Compound, Symmetry, System, Functional, Remark, Average volume per atom [Å3/atom], lab value
MnFe3, P63/mmc, -, SevenNet-l3i5 (machine-learned potential), -, 10.7, -
ZnCdSSe, "Cm, monoclinic", at 1 GPa, PET-OMat-S+D3(BJ) (machine-learned potential), -, 23.5, -
ZrC, P6/mmm, -, OFR2, -, 13.5, "ZrC (Fm-3m): volume = 12.98 Å³/atom (298 K, diffraction)"
TaRuIrCu, "Pmmm, orthorhombic", -, DFT (LDA), -, 13.7, -
I4Br3F, Imm2, -, PBEsol+D3, doubtful: it relaxed to a cell whose proportions differ from the given one's by over 8%, 30.1, -
CsRbCd2P2, "P4mm, tetragonal", (001) plane strained biaxially by -0.8%, DFT-PBEsol, -, 27.6, -
Ba2NF, "R-3m, rhombohedral", -, DFT-r2SCAN, -, 22.9, -
SrCu2O2, "I41/amd, tetragonal", "ε_[001] = -2%, uniaxial", PBEsol+D3, -, 13.8, -
PtPd, Pmmn, -, DFT-HSE06, -, 15.0, -
Ag9Pt, "P4/mmm, tetragonal", -, GFN1-xTB (tight binding), -, 18.7, -
La2AgIn3, "P3m1, trigonal", at 3 GPa, HISS, -, 26.5, -
Cu2HgSiSe4, "I-42m, tetragonal", -, DFT-PBEsol, -, 22.0, -
MoB3, "R-3m, rhombohedral", (0001) plane strained biaxially by +2.4%, DFT-HSE06, -, 9.3, -
SiTe2, Ibam, at 6 GPa, r2SCAN+D4, -, 26.8, -
CoZnSb, F-43m, -, HISS, -, 16.2, -
Ta3W2V, "P4/mmm, tetragonal", -, DFT-HSE06, -, 16.5, -